DFT results

r2SCAN+rVV10 run on paraelectric Sn2P2S6, (011)-oriented surface finished: surface energy σ = 0.23 J m-2
r2SCAN+U run on barium dysprosium cobalt oxide BaDy2CoO5 (Immm, no. 71) (remark: 4f levels left out) finished: calculated direct gap E_g^dir = 2.38 eV
DFT-PBEsol run on Cu2TeSe2 (C2/m), (11-2) surface finished: surface energy σ = 0.03 J m-2
r2SCAN+rVV10 run on yttrium gold oxide Y3AuO (Cmcm, no. 63) finished: calculated bandgap energy = 0.00 eV
DFT (r2SCAN) run on Nb4SiC3 MAX phase, (10-10)-oriented surface finished: work function Φ = 3.79 eV
DFT-PBEsol run on TiGeO4 (Cmmm), temperature: 300, grain: 20 finished: κ_L in the highest-conductivity direction (BTE, PBEsol, 300 K) = 24.63 W m-1 K-1, average κ_L at room temperature without isotope scattering (PBEsol, phonon BTE) = 16.89 W m-1 K-1, four-phonon scattering fraction for heat-carrying phonons at room temperature (BTE, PBEsol) = 7.7 %, PBEsol BTE phonon MFP at 50% thermal conductivity accumulation at room temperature = 20.6 nm, lattice thermal conductivity along the a axis at room temperature from the Boltzmann transport equation with the PBEsol functional = 10.71 W m-1 K-1, lattice thermal conductivity along the b axis at room temperature from the Boltzmann transport equation with PBEsol = 14.58 W m-1 K-1
DFT (r2SCAN) run on ThNiAg (P-62m) finished: net magnetization = 0.00 Bohr magnetons per atom
r2SCAN+rVV10 run on Ba3Cd2P4 (C2/m) finished: calculated bandgap energy = 0.00 eV
G0W0 from r2SCAN run on rock-salt GaTe (Fm-3m, no. 225) finished: hot-electron lifetime at 2 eV (G0W0) = 12.3 fs, electron IMFP at 2 eV (G0W0) = 8.6 nm, electron IMFP at 5 eV (G0W0) = 3.3 nm, inelastic lifetime τ of 2 eV holes in the G0W0 approximation = 9.9 fs, hole IMFP at 2 eV (G0W0) = 9.0 nm
r2SCAN+rVV10 run on Ag2CO3 (P21/m) finished: volume per atom = 12.1 Å3/atom; vs experimental value: volume 12.57 Å³/atom (diffraction)
DFT (r2SCAN) run on intermetallic LiPd3In4 (Im-3m, no. 229) finished: shear modulus G = 35 GPa, Young modulus = 96 GPa
hybrid DFT (HSE06) run on BaZn2O3 (Cmc21) finished: E_f = -1.91 eV/atom